Calculated properties

Compound; Space group; Case; Functional; Result; experiment
h-yttrium indium oxide; -; point defect P_O (site 3 of 4), sublattice concentration 1/18; HSE; "lattice parameter a 6.346 Å; cell length c 12.60 Å; average nearest-neighbor distance at the 4-coordinate dopant site 2.649 Å; relative change in volume per atom 4.506 %"; -
CuAu-ordered CuInS2; P-4m2; As substituting for S, 1 in 16; r²SCAN; "lattice parameter a 3.941 Å; cell length c 5.511 Å; average nearest-neighbor distance at the 4-coordinate dopant site 2.448 Å; relative change in volume per atom 0.869 %"; -
GaAl2B2N5; Imm2; Zn substituting for Ga, 1 in 5; r²SCAN; "lattice parameter a 2.851 Å; unit cell dimension b 14.26 Å; cell length c 4.240 Å; average nearest-neighbor distance at the 4-coordinate dopant site 1.975 Å; relative change in volume per atom -0.075 %"; -
Th3P4-type hafnium(IV) nitride; -; point defect Cr_Hf, sublattice concentration 1/12; r²SCAN; "lattice parameter a 6.697 Å; average nearest-neighbor distance at the 8-coordinate dopant site 2.298 Å; relative change in volume per atom -0.438 %"; -
CaAu10Ag2; No. 2; point defect Li_Ag, sublattice concentration 1/4; r²SCAN; "lattice parameter a 5.558 Å; unit cell dimension b 7.078 Å; cell length c 7.302 Å; average nearest-neighbor distance at the 10-coordinate dopant site 2.719 Å; relative change in volume per atom -1.365 %"; -
Y3ZnN; No. 62; point defect Ga_Zn, sublattice concentration 1/8; GGA-PBEsol; "lattice parameter a 6.686 Å; unit cell dimension b 9.353 Å; cell length c 6.599 Å; average nearest-neighbor distance at the 5-coordinate dopant site 3.019 Å; relative change in volume per atom 0.053 %"; -
Sc4GeAsTe2; No. 10; point defect Sb_As, sublattice concentration 1/4; r²SCAN; "lattice parameter a 6.973 Å; unit cell dimension b 4.021 Å; cell length c 7.089 Å; average nearest-neighbor distance at the 6-coordinate dopant site 2.862 Å; relative change in volume per atom 1.493 %"; -
InAl8; No. 139; -; r²SCAN; "lattice parameter a 8.746 Å; cell length c 4.006 Å"; -
NdScGe; No. 139; -; GGA-PBEsol; "lattice parameter a 4.244 Å; cell length c 15.83 Å; mass per unit volume 6.099 g/cm³; mean nearest-neighbour (NN) spacing 2.957 Å; minimum atomic pair distance r_min 2.867 Å"; a = 4.312, c = 15.813 Å (single crystal, single-crystal X-ray diffraction)
Mg3Cu2Zn2P4; No. 164; point defect S_P (3-fold site), sublattice concentration 1/12; r²SCAN; "lattice parameter a 3.909 Å; cell length c 13.61 Å; average nearest-neighbor distance at the 3-coordinate dopant site 2.276 Å; relative change in volume per atom 0.584 %"; -
Ca2HgBr6; No. 12; -; r²SCAN+D3(BJ); "lattice parameter a 14.47 Å; unit cell dimension b 4.167 Å; cell length c 9.586 Å; mass per unit volume 4.465 g/cm³; mean nearest-neighbour (NN) spacing 2.861 Å; conventional-cell β 102.0 °"; -
TiF3; Pm-3m; -; r²SCAN; lattice parameter a 3.911 Å; -
Ba3CaFe2O9; No. 164; point defect Ni_Fe, sublattice concentration 1/6; r²SCAN; "lattice parameter a 5.683 Å; cell length c 7.049 Å; average nearest-neighbor distance at the 6-coordinate dopant site 1.939 Å; relative change in volume per atom 0.183 %"; -
La3Cu3Sb4; I-43d; Sr substituting for La, 1 in 12; r²SCAN; "lattice parameter a 9.907 Å; average nearest-neighbor distance at the 12-coordinate dopant site 3.318 Å; relative change in volume per atom 0.562 %"; -
FeCo3Pt4; I4/mmm; Cu substituting for Co (next to 4 Co and 8 Pt), 1 in 12; GGA-PBEsol; "lattice parameter a 5.343 Å; cell length c 7.348 Å; average nearest-neighbor distance at the 12-coordinate dopant site 2.670 Å; relative change in volume per atom 0.176 %"; -
ScHf2Cu9; No. 12; -; r²SCAN; "lattice parameter a 8.500 Å; unit cell dimension b 4.905 Å; cell length c 8.570 Å"; -